{"compound": "TaGa", "space_group": "P4/mmm", "method": "DFT-LDA", "volume [Å³/atom]": 15.7}
{"compound": "B2 TaRu", "space_group": "Pm-3m", "method": "DFT (PBE)", "volume [Å³/atom]": 16.0, "measured": "volume 16.19 Å³/atom (diffraction)"}
{"compound": "ZrHf3O8", "space_group": "P2/m", "method": "DFT (PBE)", "remark": "doubtful: it includes the strain energy of another functional's geometry", "energy of formation [eV/atom]": -3.42}
{"compound": "La2MoN2O2", "space_group": "P-6m2", "method": "LAK", "net moment [μB/atom]": 0.19}
{"compound": "GaScO3", "space_group": "R-3", "method": "DFT (PBEsol)", "energy of formation [eV/atom]": -2.74}
{"compound": "Li4CoF7", "space_group": "F-43m", "method": "r2SCAN meta-GGA", "remark": "doubtful", "density of states within about 0.4 eV of the Fermi level [states/eV per atom]": 0.320, "spin polarisation near the Fermi level [%]": -100}
{"compound": "SrSbSe2F", "space_group": "P4/nmm", "system": "+2.4% biaxial strain in the (001) plane, other dimensions held", "method": "HSE06 hybrid DFT", "remark": "doubtful: the step to a band edge, which was taken from another method's bands, may not hold here", "calculated band gap [eV]": 0.20}
{"compound": "Fe4CoPt5", "space_group": "P4/mmm", "method": "BLYP", "calculated band gap [eV]": 0.00}